Computed values

zinc monosulfide (Cm, monoclinic) | HSE06 hybrid DFT | volume: 19.9 Å³/atom; vs experiment: ZnS (P63mc): volume 19.81 Å³/atom (diffraction)
Nb$_{6}$VPt intermetallic (I4/mmm, tetragonal), (1 0 0) surface, t$_{film}$ = 11.4 Å | HSE06 hybrid DFT | density of states within about 0.2 eV of the Fermi level: 0.714 states/eV per atom
calcium titanium tungsten oxide CaTi$_{2}$WO$_{8}$ (C2/m, monoclinic), (0 1 0) surface, t$_{film}$ = 9.6 Å | r2SCAN meta-GGA | ionization energy: 7.29 eV
1T-calcium diiodide | MGGAC | hole mass (harmonic mean over directions): 1.028 m_e
zinc orthosilicate (I-42d, tetragonal), scandium substituting for zinc ($\mathrm{Sc_{Zn}}$), site fraction 1/8 | DFT (PBEsol) | substitution energy: -2.72 eV
Sc$_{2}$SbSe (P-6m2, hexagonal), (11-20) surface, t$_{film}$ = 3.9 Å | r2SCAN meta-GGA | work function: 4.26 eV
rubidium mercury oxide Rb$_{2}$HgO$_{2}$ (I4/mmm, tetragonal) | HISS (remark: doubtful: the k-points may have missed a band edge, or a crossing of bands) | theoretical widest gap near the Fermi level: 4.459 eV | theoretical gap between filled and empty levels: 4.459 eV
Rh$_{2}$PtAl intermetallic (I-4m2, tetragonal), indium substituting for aluminum ($\mathrm{In_{Al}}$), site fraction 1/8 | r2SCAN meta-GGA | density of states within about 0.4 eV of the Fermi level: 0.971 states/eV per atom
ScHfZn2 (P4/mmm), (110) surface, 6.9 Å film | r2SCAN meta-GGA | work function: 4.01 eV
cesium actinium sulfide CsAcS$_{2}$ (R-3m, rhombohedral), (11-20) surface, t$_{film}$ = 4.4 Å | HSE06 hybrid DFT | electron affinity: 1.59 eV
trigonal CsF6HgRb (No. 156) | r2SCAN meta-GGA | lattice constant a: 6.184 Å | lattice constant c: 4.972 Å
Cs$_{2}$MnCl$_{4}$Br$_{2}$ (I4/mmm, tetragonal) | MACE-MPA-0 (machine-learned potential) | bulk modulus: 6 GPa
lanthanum cobalt nitride LaCoN$_{3}$ (P-1, triclinic), (1 0 0) surface, t$_{film}$ = 12.1 Å | HSE06 hybrid DFT | ionization energy: 3.47 eV
TiNbCo$_{16}$ intermetallic (C2/m, monoclinic) | DFT (PBEsol) | volume: 10.9 Å³/atom
Ti$_{3}$AgCu$_{4}$ intermetallic (Pmm2, orthorhombic), neutral copper vacancy defect ($\mathrm{Vac_{Cu}}$) (next to 4 Ag, 6 Cu and 2 Ti), 32-atom supercell, referenced to the pure elements | rev-vdW-DF2 (remark: doubtful: it includes the strain energy of another functional's geometry) | defect formation energy: 0.98 eV
MnPS3 (C2/m), Sn substituting for Mn, 1 in 6 | r²SCAN+rVV10 | theoretical widest gap near the Fermi level: 1.328 eV | theoretical gap between filled and empty levels: 1.328 eV; vs experiment: undoped MnPS3 (monoclinic, C2/m): band gap 3.0 eV
Cs$_{2}$MoOCl$_{5}$ (I4mm, tetragonal), (1 0 0) surface, t$_{film}$ = 14.3 Å | r²SCAN+D3(BJ) | electron affinity: 4.45 eV
Cs$_{2}$SnBr$_{4}$I$_{2}$ (I4/mmm, tetragonal), (1 0 1) surface, t$_{film}$ = 12.8 Å | HSE06 hybrid DFT | mean distance to the nearest neighbour: 2.946 Å | distance between the film's outermost nuclei: 10.26 Å | shortest distance between two atoms: 2.625 Å
ordered AgAl$_{0.75}$Ga$_{0.25}$Te$_{2}$ (P1, triclinic) | HSE06 hybrid DFT | mean distance from Al to its 4 nearest neighbours: 2.636 Å
ordered AlP$_{0.25}$As$_{0.5}$Sb$_{0.25}$ (I-42m, tetragonal), (1 0 0) surface, t$_{film}$ = 11.5 Å | r2SCAN meta-GGA | theoretical smallest direct gap: 0.703 eV
Pt4S3Se3Te2 (Cm) | r²SCAN+D3(BJ) | energy of formation: -0.42 eV/atom
indium gallium antimonide InGa$_{2}$Sb$_{3}$ (C222$_{1}$, orthorhombic) | DFT (PBEsol) (remark: without LO-TO splitting) | top optical phonon: 169 cm-1
Sc5Fe2Cu (Fmmm), neutral Fe vacancy, 32-atom cell, from the pure elements | PET-OMat-S (machine-learned potential) | defect formation energy: 0.43 eV
L12 Ni$_{3}$Sn (Pm-3m, cubic), lutetium substituting for tin ($\mathrm{Lu_{Sn}}$), site fraction 1/8 | optB86b-vdW | density of states within about 0.4 eV of the Fermi level: 0.885 states/eV per atom